DFT results

Task: estimate the SCAN result for AgAl in Pm-3m, no. 221.
Answer: atomic volume 16.0 Å³ per atom
Experimentally, AgAl (R-3m) has a volume of 17.18 Å³/atom (diffraction).

Q: What does rigid-ion Morse (force field) give for manganese chromite in F-43m, no. 216 ((001) biaxial strain, ε = +1%)?
A: The atomic volume is 11.1 Å³ per atom.
In experiments on unstrained MnCr2O4 (Fd-3m), the volume is 10.72 Å³/atom (diffraction).

Task: estimate the LAK result for L12 Pt3Sn in Pm-3m.
Answer: atomic volume 17.0 Å³ per atom
When it is measured, the volume is 16.00 Å³/atom (diffraction).

Task: estimate the GGA-PBEsol result for InPtLi₂ in F-43m, no. 216.
Answer: atomic volume 15.6 Å³ per atom

Task: estimate the PET-MAD-S 1.6 (machine-learned potential) result for ordered NbAs₀.₁₂₅P₀.₈₇₅ in C2, no. 5 ((001) biaxial strain, ε = -0.75%).
Answer: atomic volume 16.0 Å³ per atom

Q: What does PET-OMat-S (machine-learned potential) give for CoNiGe2 in Pmn21?
A: The atomic volume is 13.4 Å³ per atom.

Task: estimate the rev-vdW-DF2 result for iridium diselenide in P-3m1, no. 164 ((0001) biaxial strain, ε = -1.2%).
Answer: atomic volume 20.0 Å³ per atom
In experiments on unstrained IrSe2 (Pnma), the volume is 19.35 Å³/atom (diffraction).

Task: estimate the PBE+D3(BJ) result for ordered Sn₀.₃₇₅Si₀.₆₂₅ in P-43m, no. 215 (P = 2 GPa).
Answer: atomic volume 24.3 Å³ per atom

Q: What does PET-OMAD-S (machine-learned potential) give for TaW3O8 in Pmmm (-2.25% biaxial strain in the (100) plane)?
A: The atomic volume is 10.9 Å³ per atom.

Task: estimate the PET-OMAD-S (machine-learned potential) result for ordered W₀.₅Mo₀.₅N in P-6m2, no. 187.
Answer: atomic volume 9.9 Å³ per atom

Task: estimate the MACE-MPA-0 (machine-learned potential) result for CdPbSe₂ in I4/mcm, no. 140.
Answer: atomic volume 26.2 Å³ per atom

Task: estimate the GGA-PBE result for TiO2 in P3121.
Answer: atomic volume 20.2 Å³ per atom
When TiO2 (P42/mnm) is measured, the volume is 10.39 Å³/atom (diffraction).

Task: estimate the BLYP result for cubic SrVO3 in Pm-3m.
Answer: atomic volume 11.9 Å³ per atom
In experiments on it, the volume is 11.32 Å³/atom (diffraction).

Q: What does PBE+D3(BJ) give for NbMoW₂Se₈ in P3m1, no. 156 (P = 4 GPa)?
A: The atomic volume is 18.8 Å³ per atom.

Q: What does PET-OMAD-S (machine-learned potential) give for Cu₃InO₂ in R-3m, no. 166 (P = 2.5 GPa)?
A: The atomic volume is 14.7 Å³ per atom.

Task: estimate the PET-OMat-S+D3(BJ) (machine-learned potential) result for ordered SnS₁.₅Se₀.₅ in P3m1, no. 156 ((0001) biaxial strain, ε = -2%).
Answer: atomic volume 22.9 Å³ per atom

Q: What does DFT-LDA give for γ-germanium nitride?
A: The atomic volume is 9.8 Å³ per atom.

Task: estimate the GGA-PBEsol result for LaCa₂CP in P4mm, no. 99 ((001) biaxial strain, ε = -0.75%).
Answer: atomic volume 24.5 Å³ per atom

Task: estimate the PET-OMAD-S (machine-learned potential) result for Ba2InNbO6 in P4/mmm.
Answer: atomic volume 14.3 Å³ per atom

Q: What does PET-MAD-S 1.6 (machine-learned potential) give for ordered Hf₁.₅Zr₀.₅NbN₃ in P3m1, no. 156?
A: The atomic volume is 11.5 Å³ per atom.

Q: What does MACE-MPA-0 (machine-learned potential) give for TiNb in Pm-3m, no. 221?
A: The atomic volume is 17.6 Å³ per atom.

Q: What does PET-MAD-S 1.6 (machine-learned potential) give for MgPbSSe in R3m?
A: The atomic volume is 23.4 Å³ per atom.

Task: estimate the GGA-PBE result for AlScCu₂O₄ in P-3m1, no. 164.
Answer: atomic volume 11.6 Å³ per atom

Task: estimate the GGA-PBE result for ordered Na₀.₅Li₀.₅BO₂ in I-4, no. 82.
Answer: atomic volume 8.1 Å³ per atom

Q: What does DFT-LDA give for cubic barium zirconate?
A: The atomic volume is 14.4 Å³ per atom.
Experimentally, it has a volume of 14.73 Å³/atom (diffraction).

Q: What does r²SCAN give for Pb₂LuAsO₆ in P4/mmm, no. 123?
A: The atomic volume is 13.5 Å³ per atom.

Q: What does GFN1-xTB (tight binding) give for ordered Sn₀.₂₅Si₀.₇₅C in Amm2, no. 38 (-0.8% [100] uniaxial strain)?
A: The atomic volume is 11.6 Å³ per atom.

Task: estimate the GGA-PBE result for MnK₂PI in Ima2, no. 46 ((100) biaxial strain, ε = +1%) (remark: not the ground state).
Answer: atomic volume 35.0 Å³ per atom

Task: estimate the DFT-LDA result for Ti₂CS₂ in I4/mmm, no. 139.
Answer: atomic volume 16.5 Å³ per atom

Q: What does GGA-PBEsol give for MnHfSr₂O₆ in P4/mmm, no. 123 (P = 20 GPa) (remark: not the ground state)?
A: The atomic volume is 11.3 Å³ per atom.

Task: estimate the Vashishta (force field) result for SiO2 in P6422 (-0.8% biaxial strain in the (0001) plane).
Answer: atomic volume 13.2 Å³ per atom
Experimentally, unstrained SiO2 (P6222) has a volume of 13.23 Å³/atom (diffraction).

Task: estimate the GGA-PBE result for NiCoVSi₆ in I4mm, no. 107 ((001) biaxial strain, ε = +1%).
Answer: atomic volume 13.9 Å³ per atom